Simulation summary

* BaYZn2Ge2 (space group No. 164), on the lattice of BaCaZn2Ge2: DFT (r2SCAN) ρab (phonon-limited, 300 K) 77.17 μΩ-cm, c-axis electron-phonon resistivity at 300 K 474.4 μΩ-cm, λe-ph 0.752, mean free path of electrons at 300 K 2.178 nm
* Ba3In2O6 (space group No. 139), +1% biaxial strain in the (110) plane: vdW-DF-C09 calculated electronic band gap 0.8 eV [lab value: unstrained Ba3In2O6 (tetragonal, I4/mmm): band gap 2.8 eV (powder)]
* Sc3Sn (space group P63/mmc): r²SCAN+rVV10 ΔEf -0.5 eV per atom
* Ga4BAs5 (space group I-4m2), -2% uniaxial strain along [100]: CHGNet 0.3.0 (machine-learned potential) lowest zone-centre optic mode frequency (negative when imaginary) 21.90 1/cm
* Sr2TeBr2 (space group No. 166), +0.75% uniaxial strain along [0001]: rVV10 volume 37 A^3/atom
* Li2GeSiS4 (space group No. 42): SOGGA mh* (harmonic average over directions) 0.370 m_e
* HfTa2CN2 (space group No. 107): MACE-MPA-0 (machine-learned potential) lowest zone-centre optic mode frequency (negative when imaginary) 90.89 1/cm
* LaYCuZn (space group No. 216), on the lattice of LaYAgZn: PBEsol+SOC density of electronic states g(E) within roughly 0.2 eV on either side of the Fermi level 1.005 states/eV per atom, mean carrier speed at the Fermi energy 3.066 10⁵ m/s
* W2RuN (space group No. 187): hybrid DFT (HSE06) bulk modulus K 373 GPa
* Rb2CsIrO6 (space group Fm-3m): hybrid DFT (HSE06) ΔEf -0.7 eV per atom
* RbBaSbCl6 (space group No. 149): DFT (PBEsol) mean electronic dielectric constant ε∞ 2.899, long-wavelength refractive index n∞ averaged over polarisation directions 1.703, linear birefringence (e-ray index minus o-ray index) -0.110
* Cd2PtAg (space group No. 123): DFT (PBEsol) ΔEf -0.2 eV per atom
* MgCd2S2Se (space group No. 119): DFT (r2SCAN) (remark: without LO-TO splitting) highest phonon wavenumber at q = 0 (without LO–TO splitting) 337 1/cm
* MnP-type WP (space group Pnma), -2% uniaxial strain along [100]: DFT (r2SCAN) longest P–X distance (X = first-shell neighbor) 2.755 Å, mean transverse strain ε_trans 0.564 %
* BaCaAu2P2 (space group No. 164): revTPSS (remark: doubtful: it includes the strain energy of another functional's geometry) ΔEf -0.9 eV per atom
* ZnCdO2 (space group No. 187): DFT-LDA volume 13 A^3/atom
* IrNi2GaB (space group No. 123): DFT (r2SCAN) volume 12 A^3/atom
* Ru2CuAl (space group No. 123): PET-OMAD-S (machine-learned potential) lowest zone-centre optic mode frequency (negative when imaginary) 47.48 1/cm
* ScCoFeGe2 (space group No. 119): rMS-RPBEl density of electronic states g(E) within roughly 0.2 eV on either side of the Fermi level 0.500 states/eV per atom
* YNiSb (space group P63/mmc): DFT-LDA (remark: doubtful: the k-mesh, or the interpolation on it, may be too coarse) density of electronic states g(E) within roughly 0.2 eV on either side of the Fermi level 0.404 states/eV per atom
* LaPdGa2Si (space group No. 107): MACE-MPA-0 (machine-learned potential) ΔEf -0.8 eV per atom
* CoAlSb (space group No. 216): DFT (PBEsol) ΔEf -0.3 eV per atom
* Cs2MgH4 (space group I4/mmm), -0.8% uniaxial strain along [100]: DFT (PBEsol) lowest zone-centre optic mode frequency (negative when imaginary) 62.58 1/cm
* MgPd5As (space group No. 123): MACE-MPA-0 (machine-learned potential) bulk modulus K 124 GPa
* MgTaCu2 (space group No. 123): WC density of electronic states g(E) within roughly 0.2 eV on either side of the Fermi level 0.618 states/eV per atom, mean carrier speed at the Fermi energy 5.543 10⁵ m/s
* Ga2AlPAs2 (space group No. 119), +1.6% biaxial strain in the (001) plane: DFT (r2SCAN) volume 22 A^3/atom
* HgMg3Te3Se (space group No. 6): DFT (PBEsol) bulk modulus K 39 GPa
* Hf6TeSe3 (space group Amm2), +0.5% biaxial strain in the (001) plane: r²SCAN+D3(BJ) longest Te–X distance (X = first-shell neighbor) 3.109 Å, out-of-plane strain normal to (001) -0.453 %
* SrCaO2 (space group No. 123), at 6 GPa: hybrid DFT (HSE06) calculated electronic band gap 4.9 eV
* AuAlS2 (space group I4/mcm): PET-OMat-S (machine-learned potential) lowest zone-centre optic mode frequency (negative when imaginary) -177.3 1/cm
* Ca2Os2SiGeC (space group No. 8): PET-OMat-S (machine-learned potential) bulk modulus K 97 GPa
* MgY2F8 (space group No. 12), -1.5% uniaxial strain along [010]: DFT (PBEsol) calculated electronic band gap 7.3 eV